{"formula": "HfBi", "sg": "Pnma", "xc": "DFT-r2SCAN", "remark": "the magnetic order is undecided", "largest atomic moment [μB]": 0.10, "magnetisation [T]": 0.04, "size of the spin polarisation at Fermi level [%]": 7, "lead of parallel spins over the best other order [meV per magnetic atom]": 1}
{"formula": "Bi2CoMnO6", "sg": "R3", "xc": "r²SCAN+U", "largest atomic moment [μB]": 2.77, "magnetisation [T]": 0.58, "lead of parallel spins over the best other order [meV per magnetic atom]": 18}
{"formula": "cubic BaPbNbVO6", "sg": "F-43m", "xc": "DFT-r2SCAN", "largest atomic moment [μB]": 1.40, "magnetisation [T]": 0.00, "size of the spin polarisation at Fermi level [%]": 0.00, "lead of parallel spins over the best other order [meV per magnetic atom]": -35}
{"formula": "Cs5Na4Bi", "sg": "P4/m", "xc": "r²SCAN+rVV10", "remark": "the magnetic order is undecided", "largest atomic moment [μB]": 0.09, "magnetisation [T]": 0.04, "size of the spin polarisation at Fermi level [%]": 56}
{"formula": "Zn7NiO8", "sg": "R3m", "xc": "r²SCAN+U", "largest atomic moment [μB]": 1.66, "magnetisation [T]": 0.00, "lead of parallel spins over the best other order [meV per magnetic atom]": -1}
{"formula": "triclinic CuMnO3", "sg": "P-1", "xc": "r²SCAN+U", "largest atomic moment [μB]": 2.58, "magnetisation [T]": 0.48, "lead of parallel spins over the best other order [meV per magnetic atom]": -48}
{"formula": "Cu2MgNb2O8", "sg": "C2/m", "xc": "r²SCAN+U", "largest atomic moment [μB]": 0.71, "magnetisation [T]": 0.00, "lead of parallel spins over the best other order [meV per magnetic atom]": -8}
{"formula": "HfNb2VC3N", "sg": "P4/mmm", "xc": "DFT-r2SCAN", "largest atomic moment [μB]": 1.03, "magnetisation [T]": 0.00, "size of the spin polarisation at Fermi level [%]": 0.00, "lead of parallel spins over the best other order [meV per magnetic atom]": -72.5}
{"formula": "FeB", "sg": "Pnma", "lab value": "ordered moment 1.1 μB (for Fe, 4 K, magnetisation), saturation moment per atom 0.56 μB (extrapolated to 0 K)", "xc": "DFT-PBEsol", "largest atomic moment [μB]": 1.13, "magnetisation [T]": 0.84, "size of the spin polarisation at Fermi level [%]": 79, "lead of parallel spins over the best other order [meV per magnetic atom]": 30}
{"formula": "monoclinic YVH6", "sg": "C2/m", "xc": "DFT-r2SCAN", "largest atomic moment [μB]": 1.39, "magnetisation [T]": 0.00, "size of the spin polarisation at Fermi level [%]": 0.00, "lead of parallel spins over the best other order [meV per magnetic atom]": -43}
{"formula": "orthorhombic LuCuO3", "sg": "Pnma", "xc": "r²SCAN+U+rVV10", "largest atomic moment [μB]": 0.86, "magnetisation [T]": 0.00}
{"formula": "Cu2V2O7", "sg": "P21/c", "lab value": "Cu2V2O7 (Fdd2): ordered moment 0.84 μB (for Cu, 5 K, neutron powder diffraction)", "xc": "r²SCAN+U", "largest atomic moment [μB]": 0.72, "magnetisation [T]": 0.00, "lead of parallel spins over the best other order [meV per magnetic atom]": -9}